{"formula": "NaCsF2", "sg": "R-3m, #166", "xc": "PBE", "volume per atom [Å3/atom]": 20.1}
{"formula": "NaBeSb", "sg": "P63/mmc", "case": "-0.8% biaxial strain in the (0001) plane", "xc": "PBEsol", "volume per atom [Å3/atom]": 22.4, "measured": "unstrained NaBeSb (P63/mmc): volume 23.10 Å³/atom (diffraction)"}
{"formula": "NbW3S8", "sg": "P-6m2", "case": "at 1.5 GPa", "xc": "PBE+D3(BJ)", "volume per atom [Å3/atom]": 17.2}
{"formula": "Hf3Si3N8", "sg": "R3, #146", "xc": "PBEsol", "volume per atom [Å3/atom]": 11.5}
{"formula": "Zr2TiN3", "sg": "P-3m1, #164", "xc": "PET-OMat-S (machine-learned potential)", "volume per atom [Å3/atom]": 11.3}
{"formula": "PbCu2O2", "sg": "C2/c, #15", "case": "biaxial ε∥ = -0.75%, (010) plane", "xc": "r2SCAN", "volume per atom [Å3/atom]": 15.0, "measured": "unstrained PbCu2O2 (C2/c): volume 15.08 Å³/atom (diffraction)"}
{"formula": "NbTaLi2Se6", "sg": "R3, #146", "xc": "MACE-MPA-0 (machine-learned potential)", "volume per atom [Å3/atom]": 22.7}
{"formula": "LaB6", "sg": "Pm-3m", "case": "-1% biaxial strain in the (111) plane", "xc": "r2SCAN", "volume per atom [Å3/atom]": 10.1, "measured": "unstrained LaB6 (Pm-3m): volume 10.26 Å³/atom (diffraction)"}
{"formula": "WSSe", "sg": "P-3m1", "case": "+2.4% uniaxial strain along [1-100]", "xc": "PBE+D3(BJ)", "volume per atom [Å3/atom]": 18.9}
{"formula": "Si7C4Ge3", "sg": "R3m, #160", "case": "at 1.5 gigapascals", "xc": "LDA", "volume per atom [Å3/atom]": 13.4}
{"formula": "AlGaCu2O4", "sg": "P-3m1, #164", "case": "biaxial ε∥ = -2%, (0001) plane", "xc": "MACE-MPA-0+D3(BJ) (machine-learned potential)", "volume per atom [Å3/atom]": 10.2}
{"formula": "ZrFe2Si2", "sg": "I4/mmm, #139", "xc": "PBEsol", "volume per atom [Å3/atom]": 13.4}
{"formula": "PdIn", "sg": "Pm-3m", "case": "at 3 GPa", "xc": "PET-OMAD-S (machine-learned potential)", "volume per atom [Å3/atom]": 16.7}
{"formula": "luzonite-type InGa3N4", "xc": "GFN1-xTB (tight binding)", "volume per atom [Å3/atom]": 13.8}
{"formula": "Pt", "case": "biaxial ε∥ = +2.4%, (111) plane", "xc": "PET-OMAD-S (machine-learned potential)", "volume per atom [Å3/atom]": 15.3, "measured": "unstrained Pt (Fm-3m): volume 15.08 Å³/atom (diffraction)"}
{"formula": "TaAlO4", "sg": "P-4m2, #115", "xc": "PBE", "volume per atom [Å3/atom]": 10.1, "measured": "TaAlO4 (C2/m): volume 11.73 Å³/atom (diffraction)"}